OFR2 predicts that V₂ScB₆ in P6₃/mmc, No. 194 has a mean atomic volume of 8.4 A^3/atom.
DFT-HSE06 predicts that GaIn₂Mg₃Ba₃ in P6̄2m, No. 189 has a mean atomic volume of 33.0 A^3/atom.
HSE06+D3 predicts that C6H5BrN2 in P-1 (at 4 GPa) has a mean atomic volume of 10.0 A^3/atom.
DFT-PBEsol gives TiCr2NbO8 in C222 (at 1.5 GPa) a mean atomic volume of 11.2 A^3/atom.
DFT-PBEsol gives Ti₂HfSe₆ in C2/m, No. 12 (-2.4% biaxial strain in the (001) plane) a mean atomic volume of 22.5 A^3/atom.
PET-OMat-S (machine-learned potential) gives ZnPd₂ in Pnma, No. 62 a mean atomic volume of 14.8 A^3/atom.
SevenNet-l3i5 (machine-learned potential) gives PdPt₂NiSi₄ in Pm, No. 6 a mean atomic volume of 14.5 A^3/atom.
DFT-r2SCAN predicts that PbHg2SeTe2 in Cm has a mean atomic volume of 36.3 A^3/atom.
DFT-PBEsol gives Ga₃B₃As₄Bi₂ in P3m1, No. 156 a mean atomic volume of 20.4 A^3/atom.
DFT-r2SCAN predicts that Pb₃Y in Pm3̄m, No. 221 has a mean atomic volume of 28.7 A^3/atom. In the lab, it shows a volume of 28.05 Å³/atom (diffraction).
MACE-MPA-0 (machine-learned potential) gives Pt₃SnTe₈ in P2/m, No. 10 a mean atomic volume of 27.3 A^3/atom.
DFT-PBEsol gives Ni₄PdPt₃ in P4mm, No. 99 a mean atomic volume of 12.8 A^3/atom.
DFT-r2SCAN gives Ni5Si in P-62m (+2.25% uniaxial strain along [11-20]) a mean atomic volume of 10.5 A^3/atom.
DFT-r2SCAN predicts that ordered AgInSe₁.₂₅S₀.₇₅ in P1, No. 1 (+1% biaxial strain in the (001) plane) has a mean atomic volume of 26.9 A^3/atom.
SevenNet-l3i5 (machine-learned potential) gives Ta2CoAl3 in R-3m a mean atomic volume of 14.7 A^3/atom.
MACE-MPA-0 (machine-learned potential) gives Re₂U in P6₃/mmc, No. 194 a mean atomic volume of 18.1 A^3/atom. In the lab, it shows a volume of 18.24 Å³/atom (diffraction).
DFT-r2SCAN predicts that Hg4SeS in R-3m has a mean atomic volume of 23.9 A^3/atom.
MACE-MPA-0 (machine-learned potential) gives Ru₄WTi₅ in P4/mmm, No. 123 (at 2 GPa) a mean atomic volume of 14.7 A^3/atom.
r2SCAN+D3(BJ) predicts that C₆H₄F₈N₂O₆ in P1̄, No. 2 (+0.8% biaxial strain in the (100) plane) has a mean atomic volume of 10.7 A^3/atom. When unstrained C6H4F8N2O6 (P-1) is measured, the volume is 11.69 Å³/atom (293 K, diffraction).
TM gives Zn₂SiO₄ in I4/mmm, No. 139 a mean atomic volume of 9.3 A^3/atom. Experimentally, Zn2SiO4 (R-3) has a volume of 12.46 Å³/atom (diffraction).
DFT-PBEsol predicts that AlCd₃Pt₄ in I4/mmm, No. 139 has a mean atomic volume of 16.1 A^3/atom.
PET-OMat-S+D3(BJ) (machine-learned potential) gives C₂H₅N₁₁O₂ in P1̄, No. 2 (at 4.5 GPa) a mean atomic volume of 8.8 A^3/atom. Experiment gives C2H5N11O2 (P-1) at ambient pressure a volume of 10.44 Å³/atom (153 K, diffraction).
DFT-r2SCAN gives ordered Cs₂Mg₀.₅Cd₀.₅Sn in C2/m, No. 12 (C2/m order with 100% unlike pairs) a mean atomic volume of 47.2 A^3/atom.
DFT-r2SCAN gives ordered Hf₀.₅Ti₀.₅N in Pmmn, No. 59 a mean atomic volume of 10.6 A^3/atom.
EAM (force field) gives CuPt₅Ni₄ in P4/mmm, No. 123 a mean atomic volume of 12.6 A^3/atom.
DFT-PBEsol gives BaEuCu2Se2F2 in P4mm (-1% biaxial strain in the (001) plane) a mean atomic volume of 18.1 A^3/atom.
DFT (LDA) predicts that Cu₂Pd₃Mg in P3̄m1, No. 164 (+3% biaxial strain in the (10-10) plane) has a mean atomic volume of 13.6 A^3/atom.
DFT-r2SCAN gives Nb3B2 in P4/mbm (+3% uniaxial strain along [110]) a mean atomic volume of 12.9 A^3/atom.
DFT-PBEsol gives LiICl₂ in P6₃/mmc, No. 194 (at 2 GPa) a mean atomic volume of 24.3 A^3/atom.
rVV10 gives ordered ZrSnS₃.₅Se₀.₅ in P3m1, No. 156 a mean atomic volume of 23.8 A^3/atom.
r2SCAN+D3(BJ) gives C₆F₈O₄ in P1̄, No. 2 a mean atomic volume of 11.9 A^3/atom.
DFT-PBEsol predicts that IrRh₄Mo₃ in Cmm2, No. 35 has a mean atomic volume of 14.2 A^3/atom.